DFT results

- CaMg<sub>2</sub>Sb<sub>2</sub> [P-3m1], uniaxial [11-20] strain of +0.5%: GGA-PBE cell length a 4.690 angstrom, unit-cell parameter c 7.574 angstrom, crystal density 3.812 g/cm^3, average nearest-neighbor distance ⟨d<sub>NN</sub>⟩ 2.950 angstrom, shortest center-to-vertex distance in the Ca coordination polyhedron 3.275 angstrom, first-shell Ca bond distance (max.) 3.285 angstrom; vs expt.: unstrained CaMg2Sb2 (Al2CaSi2 type, P-3m1): density 3.95 g/cm³ (direct density measurement); unstrained CaMg2Sb2 (P-3m1): a = 4.649, c = 7.561 Å (polycrystal, powder X-ray diffraction)
- CoNi<sub>2</sub>Si<sub>6</sub> [P-3m1], -3% (0001) biaxial strain: GGA-PBEsol strain perpendicular to the (0001) plane 1.819 %
- NbRu<sub>3</sub>O<sub>8</sub> [R-3]: GGA-PBE E<sub>f</sub> -1.3 eV/atom
- Na3As [Fm-3m]: GW (G₀W₀@PBE) theoretical direct band gap 0.721 eV
- α-Zr: SevenNet-0 (machine-learned potential) lowest Γ-point phonon frequency excluding acoustic modes (imaginary reported as negative) 57.41 cm⁻¹
- MgSnCTe [R3m]: PET-MAD-S 1.6 (machine-learned potential) C<sub>44</sub> 12.65 GPa, ν (Hill average) 0.284, polycrystalline longitudinal sound velocity 3.854 km/s, transverse elastic wave velocity in the polycrystal 2.116 km/s, θ<sub>D</sub>^el 241.0 K
- LaN<sub>3</sub>O<sub>6</sub> [R3m]: B3LYP theoretical E<sub>gap</sub> 4.4 eV
- cubic BaTiO<sub>3</sub> [Pm-3m], [001]–[110] shear strain: +3.6%: GGA-PBE theoretical E<sub>gap</sub> 1.7 eV; vs expt.: unstrained BaTiO3 (Pm-3m): band gap 3.41 eV (thermal gap from high-temperature equilibrium conductivity (above 600 C), conductivity minimum vs PO2)
- cinnabar-type HgTe: GGA-PBEsol E<sub>f</sub> -0.1 eV/atom; vs expt.: HgTe (F-43m): formation enthalpy -7.6 kcal/mol (298 K)
- B2 TiRh: optB88-vdW density of states within about 0.2 eV of the Fermi energy 1.479 states/eV per atom, mean carrier speed at the Fermi energy 3.360 10⁵ m/s
- Al<sub>2</sub>NP [P-6m2]: LDA electron effective mass m* 0.16 m_e
- AgSbTi2O6 [R3], -2.25% biaxial strain in the (0001) plane, other dimensions held: r²SCAN theoretical direct band gap 2.847 eV
- ordered Sc<sub>0.5</sub>Al<sub>0.25</sub>Ga<sub>0.25</sub>N [P3m1], uniaxial strain ∥ [1-100]: -3.6%, transverse dimensions constant: PET-OMat-S (machine-learned potential) strain energy E<sub>s</sub> 13.34 meV per atom, σ (uniaxial, tension positive) -9.262 GPa
- InI, isolated sheet: GGA-PBEsol E<sub>f</sub> -0.5 eV/atom
- NbSnS4 [C2/m]: PBE+D3(BJ) theoretical E<sub>gap</sub> 0.0 eV
- Ru<sub>2</sub>RhPt [P3m1], uniaxial strain ∥ [1-100]: -3.6%, transverse dimensions constant: GGA-PBEsol strain energy E<sub>s</sub> 33.72 meV per atom, σ (uniaxial, tension positive) -22.83 GPa
- IrTiSi4 [R-3m], at 2 GPa: SevenNet-0 (machine-learned potential) mean atomic volume 16 A^3/atom
- SrPbTi2O6 [I-42m], +3% biaxial strain in the (001) plane: GGA-PBEsol cell length a 5.683 angstrom, unit-cell parameter c 7.681 angstrom, crystal density 6.513 g/cm^3, average nearest-neighbor distance ⟨d<sub>NN</sub>⟩ 2.123 angstrom, shortest center-to-vertex distance in the O coordination polyhedron 1.920 angstrom, first-shell O bond distance (max.) 2.010 angstrom
- cementite (Fe<sub>3</sub>C), uniaxial [001] strain of -2%: GGA-PBE mean atomic volume 10 A^3/atom; vs expt.: unstrained Fe3C (Pnma): volume 9.69 Å³/atom (280 K, diffraction)
- SrMnNi<sub>2</sub>Au<sub>2</sub> [Pnma]: GGA-PBE magnetic moment per atom 0.8 Bohr magnetons per atom
- Ni<sub>2</sub>InSb [P2<sub>1</sub>], 12 GPa: r²SCAN density of states within about 0.2 eV of the Fermi energy 0.375 states/eV per atom
- ScCu<sub>2</sub>InO<sub>4</sub> [P-3m1], uniaxial [1-100] strain of +2%: PW91 electron effective mass m* 0.49 m_e
- NbTiGeSi<sub>3</sub> [C2]: PET-MAD-S 1.6 (machine-learned potential) (remark: without LO-TO splitting) highest-frequency Γ mode without LO–TO splitting 381 cm⁻¹
- ordered Si<sub>0.5</sub>Ge<sub>0.5</sub> [C2/m]: GFN1-xTB (tight binding) theoretical E<sub>gap</sub> 0.2 eV; vs expt.: Si0.5Ge0.5 (alloy, amorphous): optical gap 1.43 eV (film, hydrogenated a-Si,Ge:H, about 50 at.% Ge, magnetron sputtered, Tauc plot)